{"formula": "TaNbS4", "sg": "P-6m2", "case": "3 + 3 superlattice", "xc": "r2SCAN+D3(BJ)", "density [g/cm³]": 5.795, "mean distance to the nearest neighbour [Å]": 2.469, "lattice constant a [Å]": 3.326, "lattice constant c [Å]": 36.09, "mean distance from Ta to its 6 nearest neighbours [Å]": 2.468, "mean distance from Nb to its 6 nearest neighbours [Å]": 2.470}
{"formula": "ZrTiMn2Co2", "sg": "#115", "case": "2 + 2 superlattice", "xc": "PBEsol+DMFT", "largest lasting moment of a d shell in the paramagnet [μB]": 0.791, "largest instantaneous moment of a d shell [μB]": 2.166, "mass enhancement of the quasiparticles": 1.655}
{"formula": "bcc palladium", "observed": "Pd (Fm-3m): volume = 14.75 Å³/atom (diffraction)", "xc": "TPSS", "volume [Å³/atom]": 15.0}
{"formula": "scheelite-type hafnium germanate", "xc": "HSE", "median energy of the optical transitions [eV]": 11.57}
{"formula": "SnPtSSe3", "sg": "#8", "xc": "MACE-MPA-0+D3(BJ) (machine-learned potential)", "volume [Å³/atom]": 22.9}
{"formula": "Y4CdAuZn2", "sg": "P2/m", "case": "2 + 2 superlattice", "xc": "MACE-MPA-0 (machine-learned potential)", "volume [Å³/atom]": 24.0}
{"formula": "Zr2Co", "sg": "I4/mmm", "xc": "PBEsol+DMFT", "largest lasting moment of a d shell in the paramagnet [μB]": 0.668, "largest instantaneous moment of a d shell [μB]": 1.536, "mass enhancement of the quasiparticles": 1.722}
{"formula": "ScTiAu2", "sg": "Pmm2", "case": "1 + 1 superlattice", "xc": "GGA-PBEsol", "Poisson's ratio (Hill average)": 0.382, "longitudinal speed of sound in a polycrystal [km/s]": 3.864, "transverse speed of sound in a polycrystal [km/s]": 1.689, "elastic Debye temperature [K]": 218.5}
{"formula": "chromium sulfide chloride", "case": "ultrathin sheet", "xc": "rVV10", "net magnetic moment [μB/atom]": 1.00}
{"formula": "Ta4ReWMnCr", "sg": "#25", "case": "3 + 3 superlattice", "xc": "HSE", "formation energy [eV/atom]": 0.05}
{"formula": "CeAgOS", "sg": "P4/nmm", "xc": "r²SCAN", "density of states within about 0.4 eV of the Fermi level [states/eV per atom]": 0.773, "spin polarisation near the Fermi level [%]": 88.38, "largest spin moment on one atom [μB]": 0.883}
{"formula": "Tl2Ag2SeS", "sg": "#11", "case": "2 + 2 superlattice", "xc": "r²SCAN", "remark": "doubtful", "mean electron effective mass [m_e]": 0.19}
{"formula": "La2CoNiCu2Si4", "sg": "#99", "case": "1 + 1 superlattice", "xc": "PET-OMat-S (machine-learned potential)", "elastic Debye temperature [K]": 391.1}
{"formula": "NaLiTi2S4", "sg": "#11", "case": "2 + 2 superlattice", "xc": "HISS", "calculated band gap [eV]": 0.00}
{"formula": "RhAl2", "sg": "#225", "xc": "DFT-LDA", "density of states within about 0.4 eV of the Fermi level [states/eV per atom]": 0.452}
{"formula": "MnCu4ZnAl2", "sg": "#123", "xc": "PBEsol+SOC", "density of states within about 0.4 eV of the Fermi level [states/eV per atom]": 0.382, "largest spin moment on one atom [μB]": 3.120, "largest orbital moment on one atom, in size [μB]": 0.008}
{"formula": "Zr3Ti3CN2", "sg": "#162", "case": "2 + 2 superlattice", "xc": "MACE-MPA-0 (machine-learned potential)", "formation energy [eV/atom]": -1.05}
{"formula": "Mo2Ag2CuAl3", "sg": "#99", "xc": "r²SCAN", "remark": "doubtful: the average over energy may be far from the value at the Fermi level itself, and can even change the other way", "density of states within about 0.4 eV of the Fermi level [states/eV per atom]": 0.556}
{"formula": "alpha-MnSe", "sg": "Fm-3m", "xc": "rSCAN", "remark": "not the ground state", "net magnetic moment [μB/atom]": 2.50}
{"formula": "Ba2Au2GaSn", "sg": "#14", "case": "2 + 2 superlattice", "xc": "r²SCAN", "density [g/cm³]": 8.633, "mean distance to the nearest neighbour [Å]": 2.970, "lattice constant a [Å]": 9.958, "lattice constant b [Å]": 8.057, "lattice constant c [Å]": 8.219, "β of the conventional cell [°]": 90.32}
{"formula": "Ni6SiGe", "sg": "#225", "case": "1 + 1 superlattice", "xc": "LAK", "calculated band gap [eV]": 0.00}
{"formula": "Mo2Fe3Co2Ni3", "sg": "Pm", "case": "1 + 1 superlattice", "xc": "GGA-PBEsol", "net magnetic moment [μB/atom]": 0.84}
{"formula": "CaMgPb2P4", "sg": "#82", "case": "1 + 1 superlattice", "xc": "HSE", "formation energy [eV/atom]": -0.21}
{"formula": "zinc-blende CdSe", "sg": "F-43m", "observed": "CdSe (F-43m): Young's modulus = 53 GPa (film, on GaSb (211)B substrate, nanoindentation); CdSe (P63mc): shear modulus = 15.29 GPa (polycrystal, 295 K, from pulse-echo speeds of sound), Poisson's ratio = 0.37", "xc": "GGA-PBEsol", "shear modulus (Hill average) [GPa]": 15.29, "Young's modulus (Hill average) [GPa]": 41.81, "elastic constant C11 [GPa]": 63.99, "elastic constant C12 [GPa]": 46.78, "elastic constant C44 [GPa]": 22.45, "Poisson's ratio (Hill average)": 0.367}